Simulation summary

When ordered Hf0.25Ti0.75O2 (P2, no. 3) (biaxial ε∥ = +2.25%, (001) plane) is calculated with DFT-PBE, the a-axis lattice constant is 4.777 angstrom, the length of lattice vector b is 5.756 angstrom, the lattice parameter c is 4.915 angstrom, the ρ is 5.531 g/cm3, the average nearest-neighbor distance ⟨dNN⟩ is 1.909 angstrom and the d_min(O–first shell) is 1.868 angstrom.
Measurements on ZrCl4 (P2/c) find a = 6.361, b = 7.407, c = 6.256 Å (X-ray diffraction, on the paper's own axes). Measurements on unstrained ZrCl4 (monoclinic, P2/c) find a density of 2.8 g/cm³. We ran PBE+D3(BJ) on ZrCl4 (P2/c, no. 13) (uniaxial strain ε = -4.5% along [010]) and found that its a-axis lattice constant is 6.446 angstrom, its length of lattice vector b is 7.074 angstrom, its lattice parameter c is 6.284 angstrom, its ρ is 2.876 g/cm3, its average nearest-neighbor distance ⟨dNN⟩ is 2.397 angstrom and its d_min(Zr–first shell) is 2.324 angstrom.
When ZnGeN2 (P-6m2) is calculated with PBE+D3(BJ), the a-axis lattice constant is 3.251 angstrom, the lattice parameter c is 5.655 angstrom, the ρ is 5.325 g/cm3 and the average nearest-neighbor distance ⟨dNN⟩ is 1.877 angstrom.
We ran r²SCAN+D3(BJ) on NbMoReWS8 (Pmm2) (-2% biaxial strain in the (010) plane) and found that its a-axis lattice constant is 3.172 angstrom, its length of lattice vector b is 12.01 angstrom, its lattice parameter c is 5.437 angstrom, its ρ is 6.539 g/cm3, its average nearest-neighbor distance ⟨dNN⟩ is 2.392 angstrom and its d_min(W–first shell) is 2.400 angstrom.
When ZrMoTe8 (P422, no. 89) is calculated with DFT-PBE, the a-axis lattice constant is 6.567 angstrom, the lattice parameter c is 7.028 angstrom, the ρ is 6.619 g/cm3 and the average nearest-neighbor distance ⟨dNN⟩ is 2.869 angstrom.
We ran DFT-PBEsol on ordered Cd0.25Zn0.75O (R3m, no. 160) (biaxial ε∥ = +1.5%, (0001) plane) and found that its a-axis lattice constant is 3.335 angstrom, its lattice parameter c is 32.52 angstrom, its ρ is 5.926 g/cm3, its average nearest-neighbor distance ⟨dNN⟩ is 1.992 angstrom, its d_min(O–first shell) is 1.946 angstrom and its first-shell O bond distance (max.) is 2.205 angstrom.
As measured, Bi (A7 (arsenic type), R-3m) at ambient pressure has a = 4.54, c = 11.84 Å. As measured, Bi (A7, R-3m) at ambient pressure has a density of 9.8 g/cm³ (293 K). We ran DFT-PBE on α-Bi (P = 4.5 GPa) and found that its a-axis lattice constant is 4.489 angstrom, its lattice parameter c is 11.34 angstrom, its ρ is 10.52 g/cm3, its average nearest-neighbor distance ⟨dNN⟩ is 3.071 angstrom, its d_min(Bi–first shell) is 3.071 angstrom and its first-shell Bi bond distance (max.) is 3.071 angstrom.
When Sr4TiV2O10 (I4/mmm, no. 139) is calculated with PBE+U, the a-axis lattice constant is 3.968 angstrom and the lattice parameter c is 27.81 angstrom.
When TaWMoP3 (P3m1, no. 156) (uniaxial strain ε = +1.5% along [0001]) is calculated with DFT (LDA), the a-axis lattice constant is 3.197 angstrom, the lattice parameter c is 9.775 angstrom, the ρ is 10.63 g/cm3, the average nearest-neighbor distance ⟨dNN⟩ is 2.450 angstrom, the d_min(W–first shell) is 2.438 angstrom and the first-shell W bond distance (max.) is 2.450 angstrom.
As measured, BaAlSiH (P3m1) has a = 4.309 Å (powder). When BaAlSiH (P3m1) is calculated with rVV10, the a-axis lattice constant is 4.333 angstrom, the lattice parameter c is 5.265 angstrom, the ρ is 3.751 g/cm3 and the average nearest-neighbor distance ⟨dNN⟩ is 2.154 angstrom.
We ran DFT-PBEsol on HfSnO4 (P-4m2, no. 115) (P = 15 GPa) and found that its a-axis lattice constant is 3.496 angstrom, its lattice parameter c is 5.130 angstrom, its ρ is 9.563 g/cm3, its average nearest-neighbor distance ⟨dNN⟩ is 2.018 angstrom, its d_min(O–first shell) is 2.012 angstrom and its first-shell O bond distance (max.) is 2.025 angstrom.
Experimentally, SiO2 (C2221) has a = 5.034, b = 8.755, c = 8.212 Å (diffraction, on the paper's own axes) and a density of 2.26 g/cm³ (α-tridymite, natural mineral). When orthorhombic tridymite (SiO2) (C2221, no. 20) is calculated with DFT-PBE, the a-axis lattice constant is 5.034 angstrom, the length of lattice vector b is 8.902 angstrom, the lattice parameter c is 8.417 angstrom, the ρ is 2.116 g/cm3, the average nearest-neighbor distance ⟨dNN⟩ is 1.631 angstrom and the d_min(O–first shell) is 1.625 angstrom.
When Sn3HfTi2O9 (Cmmm, no. 65) (P = 2 GPa) is calculated with DFT (LDA), the a-axis lattice constant is 5.566 angstrom, the length of lattice vector b is 16.72 angstrom, the lattice parameter c is 3.937 angstrom, the ρ is 7.019 g/cm3, the average nearest-neighbor distance ⟨dNN⟩ is 2.024 angstrom and the average distance from the Sn site to its 12 nearest neighbors is 2.790 angstrom.
We ran DFT-PBEsol on ordered HgSe0.2Te0.8 (Cm, no. 8) (biaxial ε∥ = +0.5%, (001) plane) and found that its a-axis lattice constant is 15.19 angstrom, its length of lattice vector b is 4.589 angstrom, its lattice parameter c is 11.14 angstrom, its ρ is 7.885 g/cm3, its average nearest-neighbor distance ⟨dNN⟩ is 2.761 angstrom and its d_min(Hg–first shell) is 2.669 angstrom.
We ran DFT-r2SCAN on B3N2P (Imm2, no. 44) (uniaxial strain ε = +0.8% along [100]) and found that its a-axis lattice constant is 2.810 angstrom, its length of lattice vector b is 8.420 angstrom, its lattice parameter c is 3.942 angstrom, its ρ is 3.255 g/cm3, its average nearest-neighbor distance ⟨dNN⟩ is 1.642 angstrom and its d_min(N–first shell) is 1.593 angstrom.
We ran DFT-PBEsol on ZrMoO4 (P21, no. 4) (uniaxial strain ε = +4.5% along [001]) and found that its a-axis lattice constant is 5.006 angstrom, its length of lattice vector b is 4.960 angstrom, its lattice parameter c is 5.462 angstrom, its ρ is 6.302 g/cm3, its average nearest-neighbor distance ⟨dNN⟩ is 2.049 angstrom and its d_min(Mo–first shell) is 1.994 angstrom.